DFT results

* ZrTiMoIr (F-43m), neutral antisite titanium on the iridium sublattice (Ti_Ir), 32-atom cell: HSE density of electronic states g(E) within roughly 0.4 eV on either side of the Fermi level 0.476 states/eV per atom
* CrB-type SrGe: r²SCAN+SOC atomic volume 29 Å³ per atom; vs measured: volume 28.46 Å³/atom (diffraction)
* (1 1 0)-oriented MnFe2Ga surface (Fm-3m), 7.9 Å film: LDA (remark: not the ground state) workfunction 4.9 eV
* (1 0 1)-oriented RhCo4Al5 surface (P4/mmm), 11.2 Å film: r²SCAN E_surf 2.6 J/m^2
* W2NiB2 (Immm), substitutional sulfur on the boron site (S_B), 1 in 14: SOGGA11 density of electronic states g(E) within roughly 0.4 eV on either side of the Fermi level 0.342 states/eV per atom
* Ca2CrTaO6 (C2/m), substitutional nickel on the chromium site (Ni_Cr), 1 in 4: vdW-DF-C09 (remark: not the ground state; doubtful: it includes the strain energy of another functional's geometry) energy of substitution 3.2 eV
* YZr4N4 (I4/m), (001) surface, 6.8 Å film: r²SCAN density of electronic states g(E) within roughly 0.2 eV on either side of the Fermi level 0.352 states/eV per atom
* MgCe (Pm-3m): PBEsol+SOC (remark: doubtful) total magnetic moment per atom 0.2 μ_B/atom
* (1 1 0)-oriented cubic double perovskite Cs2KInCl6 surface, 11.5 Å film: HSEsol+SOC calculated VBM–CBM gap 4.7 eV
* NdScO4 (Cm): HSE maximum site-projected spin moment 2.868 Bohr magnetons
* FeCo3Ni8 (P-31m): r²SCAN+rVV10 density of electronic states g(E) within roughly 0.4 eV on either side of the Fermi level 0.918 states/eV per atom, spin polarisation in the vicinity of the Fermi level -69.12 %, maximum site-projected spin moment 3.091 Bohr magnetons
* CaO2 (Immm), (001) surface, 6.8 Å film: r²SCAN E_surf 0.9 J/m^2